DFT results

rock-salt zirconium monocarbide, 5 GPa by LDA -> density of states within about 0.2 eV of the Fermi level 0.150 states/eV per atom
HgGeSb$_{2}$ (space group R3m, no. 160) by PBEsol -> density of states within about 0.2 eV of the Fermi level 0.327 states/eV per atom
ScAlTe2H2 (space group Pmm2), at 12 GPa by r²SCAN -> density of states within about 0.2 eV of the Fermi level 0.160 states/eV per atom
TaSe2 (space group P63/mmc), +1.5% biaxial strain in the (0001) plane by PBE+D3(BJ) -> density of states within about 0.2 eV of the Fermi level 0.826 states/eV per atom
Re$_{2}$SSe$_{3}$, nanosheet by r²SCAN -> density of states within about 0.2 eV of the Fermi level 0.229 states/eV per atom
NbP (space group P63/mmc), started as NiAs type by revPBE -> density of states within about 0.2 eV of the Fermi level 0.425 states/eV per atom
NiFe (space group R-3m) by PBEsol -> density of states within about 0.2 eV of the Fermi level 0.849 states/eV per atom, mean Fermi velocity 3.599 10⁵ m/s, spin polarisation near the Fermi level -51.84 %, largest spin moment on one atom 2.460 μB [experimental value: NiFe (alloy, Fm-3m): ordered moment 2.6 μB (for Fe, neutron diffuse scattering)]
zirconium disilicide (space group Fddd, no. 70) by PBE -> density of states within about 0.2 eV of the Fermi level 0.335 states/eV per atom
NaHgB2C2 (space group P-3m1) by rVV10 -> density of states within about 0.2 eV of the Fermi level 0.269 states/eV per atom
TiWN2 (space group R-3m) by r²SCAN -> density of states within about 0.2 eV of the Fermi level 0.497 states/eV per atom, mean Fermi velocity 6.180 10⁵ m/s
Pt2Ga3 (space group P-3m1) by AM05 -> density of states within about 0.2 eV of the Fermi level 0.223 states/eV per atom
Ba$_{6}$ZrSnO$_{2}$ (space group P4/mmm, no. 123), under uniaxial strain of +1% in the [001] direction by r²SCAN -> density of states within about 0.2 eV of the Fermi level 1.127 states/eV per atom